First-principles data

compound	symmetry	case	method	remark	result	lab value
Nb2AgC	P63/mmc	-	MS-PBEl	-	formation energy -0.3 eV/atom	-
half-Heusler CoVGe	-	-	DFT-PBEsol	-	mean electron effective mass 0.38 m_e	-
AlZnMg	F$\bar{4}$3m	-	GAM	-	volume 20 Å³/atom	-
alpha-arsenic	-	-	DFT-PBEsol	-	calculated band gap 0.0 eV	As (amorphous): band gap = 1.18 eV (300 K)
boron tribromide	P6$_{3}$/m	-	vdW-DF-cx	without LO-TO splitting	highest zone-center phonon frequency 789 cm-1	-
CuCoW	Imm2	using the WCoPt cell parameters	PET-OMat-S (machine-learned potential)	-	lowest optical phonon at the zone centre (negative if imaginary) 110.2 cm⁻¹	-
WGeSi	I4mm	-	DFT-PBEsol	-	density of states within about 0.2 eV of the Fermi level 0.161 states/eV per atom; mean Fermi velocity 4.920 10⁵ m/s; shear modulus (Hill average) 166.8 GPa; Young's modulus (Hill average) 396.0 GPa; elastic constant C11 384.8 GPa; elastic constant C12 135.1 GPa	-
RuHfN	P4/nmm	-	hybrid DFT (HSE06)	-	lowest optical phonon at the zone centre (negative if imaginary) 119.9 cm⁻¹	-
AlAu$_{3}$	R$\bar{3}$m	-	r2SCAN+SOC	-	volume 17 Å³/atom	-
ordered Ba$_{0.5}$Sr$_{0.5}$PtGa	P$\bar{3}$m1	-	DFT (r2SCAN)	-	resistivity times mean free path, ρλ (along c) 32.85 10⁻¹⁶ Ω m²	-
BiMgCaCl	R$\bar{3}$m	-	PET-MAD-S 1.6+D3(BJ) (machine-learned potential)	-	lowest optical phonon at the zone centre (negative if imaginary) 50.45 cm⁻¹	-
BiScBa$_{2}$O$_{6}$	Fm$\bar{3}$m	-	DFT-PBEsol	-	mean electron effective mass 0.53 m_e	-
NiAl	Amm2	-	DFT (r2SCAN)	-	volume 14 Å³/atom	NiAl (Pm-3m): volume = 11.96 Å³/atom (diffraction)
Ca2CuO3	Immm	+2% biaxial strain in the (100) plane	DFT-PBEsol	without LO-TO splitting	highest zone-center phonon frequency 584 cm-1	unstrained Ca2CuO3 (Immm): highest zone-centre phonon = 670 cm⁻¹ (powder, FTIR transmission)
Sn$_{2}$CuZnP$_{3}$Sb	P1	-	PET-OMAD-S (machine-learned potential)	without LO-TO splitting	highest zone-center phonon frequency 339 cm-1	-
TiSn$_{3}$S$_{2}$Se$_{3}$	P3m1	-	rVV10	-	elastic constant C33 33.02 GPa; elastic constant C44 6.98 GPa; Poisson's ratio (Hill average) 0.327	-
TaTl$_{2}$KSe$_{4}$	I$\bar{4}$2m	-	PET-OMAD-S (machine-learned potential)	-	formation energy -0.7 eV/atom	-
ordered RuRh$_{2}$In$_{2.5}$Ga$_{0.5}$	I4mm	ε = +3% along [110], all other strain components zero	PET-MAD-S 1.6 (machine-learned potential)	without LO-TO splitting	highest zone-center phonon frequency 216 cm-1	-
Ru2Co2Ni	P2/m	-	MACE-MPA-0 (machine-learned potential)	-	volume 12 Å³/atom	-
Ni$_{4}$ZrTi$_{2}$Sb$_{4}$	I$\bar{4}$2m	-	DFT (r2SCAN)	-	lowest optical phonon at the zone centre (negative if imaginary) 103.9 cm⁻¹	-
Au$_{3}$Ti$_{2}$	P4/nmm	-	DFT-PBEsol	-	density of states within about 0.2 eV of the Fermi level 0.577 states/eV per atom; spin polarisation near the Fermi level 17.68 %; shear modulus (Hill average) 58.13 GPa; Young's modulus (Hill average) 156.6 GPa; elastic constant C11 197.7 GPa; elastic constant C12 171.9 GPa	-
Nb7Au	P4/mmm	-	rev-vdW-DF2	-	volume 18 Å³/atom	-
Cu$_{2}$AuPd$_{5}$	I4/mmm	-	MACE-MPA-0 (machine-learned potential)	-	lowest optical phonon at the zone centre (negative if imaginary) 55.38 cm⁻¹	-
BiAgSrBa	F$\bar{4}$3m	under biaxial strain of +4.5% in the (111) plane	hybrid DFT (HSE06)	-	volume 38 Å³/atom	-